Calculated properties

With rev-vdW-DF2, we obtain for LiO2F in P42/ncm a lowest optical phonon at the zone centre (negative if imaginary) of -30.50 cm⁻¹.
With DFT-PBEsol, we obtain for MAX-phase Mo$_{2}$GaC (ε_[0001] = -2.4%, uniaxial) a density of states within about 0.2 eV of the Fermi level of 0.556 states/eV per atom, an energy relative to the unstrained cell of 3.309 meV/atom and a uniaxial stress, positive in tension of -3.720 GPa.
Calculations on Pt$_{2}$NiAgAl$_{6}$ in P3m1 with vdW-DF2 yield a computed band gap of 0.0 eV.
With PBEsol+SOC, we obtain for Ru$_{2}$FeAl in Fm$\bar{3}$m (remark: not the ground state) a net moment of 0.7 μB/atom.
With DFT-r2SCAN, we obtain for CuAl2-type Cr$_{2}$B a lattice constant a of 5.106 Å, a lattice constant c of 4.237 Å, a density of 6.902 g/cm³, a mean distance to the nearest neighbour of 2.160 Å, a shortest distance from B to its first shell of neighbours of 2.119 Å and a longest distance from B to its first shell of neighbours of 2.180 Å. When it is measured, a = 5.18, c = 4.316 Å (CuAl2 type) and the density is 6.53 g/cm³ (CuAl2 type, theoretical (X-ray) density).
Calculations on TaAl$_{2}$ in Fddd with DFT-r2SCAN yield a volume of 17 Å³/atom.
With TM, we obtain for Pt$_{2}$Te$_{3}$ in R$\bar{3}$m a density of states within about 0.2 eV of the Fermi level of 0.272 states/eV per atom.
Calculations on YFeB in P4/nmm ((001)-plane biaxial strain: +1%) with DFT (LDA) (remark: doubtful) yield an energy relative to the unstrained cell of 0.954 meV/atom and a mean in-plane stress, positive in tension of 1.518 GPa.
Calculations on RbLiCuAs in P2$_{1}$/m ((001)-plane biaxial strain: +3%) with DSH yield a computed band gap of 1.6 eV.
With SevenNet-l3i5+D3(BJ) (machine-learned potential), we obtain for C$_{26}$H$_{8}$Cl$_{2}$F$_{14}$N$_{2}$O$_{4}$ in P$\bar{1}$ a lowest optical phonon at the zone centre (negative if imaginary) of 34.30 cm⁻¹.
Calculations on CsAgC$_{2}$ in P4$_{2}$/mmc with DFT-PBEsol yield a computed band gap of 2.3 eV.
With SevenNet-l3i5 (machine-learned potential), we obtain for SnTaVS6 in P-31m (remark: not the ground state; doubtful: it includes the strain energy of another functional's geometry) an energy of formation of -0.7 eV/atom.
Calculations on ordered GaSb$_{0.5}$P$_{0.5}$As in Imm2 with DFT-PBEsol yield an energy of formation of 0.0 eV/atom.
With DFT-r2SCAN, we obtain for YCuS$_{2}$ in C2/m a hole mass (harmonic mean over directions) of 0.845 m_e, a shear modulus (Hill average) of 34.22 GPa, a Young's modulus (Hill average) of 88.34 GPa, a Poisson's ratio (Hill average) of 0.291 and a longitudinal speed of sound in a polycrystal of 5.146 km/s.
With WC, we obtain for HfWSi$_{2}$C$_{4}$ in P3m1 (P3m1 site ordering, fraction of unlike pairs = 30%) (remark: doubtful: it includes the strain energy of another functional's geometry) an energy relative to the P3m1 order with 20% unlike pairs of 35.20 meV/atom.
Calculations on ordered KInS$_{1.5}$Te$_{0.5}$ in C2 ((010)-plane biaxial strain: +2%) with DFT-HSE06 yield a lattice constant a of 12.09 Å, a lattice constant b of 7.116 Å, a lattice constant c of 7.579 Å, a density of 3.312 g/cm³, a mean distance to the nearest neighbour of 2.678 Å and a shortest distance from Te to its first shell of neighbours of 2.815 Å.
With PET-MAD-S 1.6 (machine-learned potential), we obtain for Pb2GeSi in R3m (remark: without LO-TO splitting) a top optical phonon of 357 cm-1.
Calculations on Ba$_{2}$LaTaO$_{6}$ in P2$_{1}$/c ((010)-plane biaxial strain: +2.4%) with DFT-HSE06 yield a volume of 17 Å³/atom.
With TM, we obtain for CuF$_{2}$ in I4/mmm (remark: not the ground state) a density of states within about 0.4 eV of the Fermi level of 1.169 states/eV per atom and a largest spin moment on one atom of 0.697 μB. When CuF2 (P21/c) is measured, the ordered moment is 0.75 μB (for Cu, at 1.9 K, by neutron diffraction, on a powder).
Calculations on BaCu$_{4}$P$_{2}$ in R$\bar{3}$m with DFT-PBEsol yield a density of states within about 0.2 eV of the Fermi level of 0.274 states/eV per atom.
Calculations on Ge$_{2}$Cu$_{3}$ZnO$_{6}$ in P4mm with r2SCAN+rVV10 yield an energy of formation of -0.8 eV/atom.
With r2SCAN+rVV10, we obtain for Mn$_{5}$Ru in P$\bar{6}$2m a volume of 11 Å³/atom.
With DFT-r2SCAN, we obtain for Zr$_{6}$WPd in I4/mmm (lattice fixed to that of Nb$_{6}$WPd) an elastic constant C33 of 242.5 GPa, an elastic constant C44 of 67.83 GPa, a Poisson's ratio (Hill average) of 0.392, a longitudinal speed of sound in a polycrystal of 5.123 km/s, a transverse speed of sound in a polycrystal of 2.160 km/s and an elastic Debye temperature of 280.9 K.
With AM05, we obtain for LuNi2 in Fd-3m (on the lattice of ScNi2) a net moment of 0.0 μB/atom.
Calculations on SbBS in R$\bar{3}$m with r2SCAN+rVV10 yield an elastic constant C33 of 68.35 GPa, an elastic constant C44 of 12.87 GPa and a Poisson's ratio (Hill average) of 0.263.
With rev-vdW-DF2, we obtain for ZrNbGa$_{4}$ in P6/mmm (remark: doubtful: it includes the strain energy of another functional's geometry) an energy of formation of -0.2 eV/atom.
Calculations on Ca$_{3}$SO$_{6}$ in R$\bar{3}$ with DFT-PBEsol yield a bulk modulus of 137 GPa.
With MS0, we obtain for CdZn7O8 in P3m1 a computed smallest direct gap of 0.813 eV.
With LAK, we obtain for HfNb$_{3}$Pt$_{8}$ in Immm (remark: doubtful: it includes the strain energy of another functional's geometry) an energy of formation of -0.9 eV/atom.
Calculations on ordered In$_{0.75}$Ga$_{0.25}$As$_{0.5}$Sb$_{0.5}$ in Pmm2 (ε_[010] = -1%, uniaxial) with DFT (LDA) yield a volume of 29 Å³/atom.
Calculations on InB$_{3}$N$_{3}$P in Amm2 with DFT-HSE06 yield a density of states within about 0.2 eV of the Fermi level of 0.210 states/eV per atom.
With AM05, we obtain for TaW$_{2}$Al$_{6}$ in C222 a computed band gap of 0.0 eV.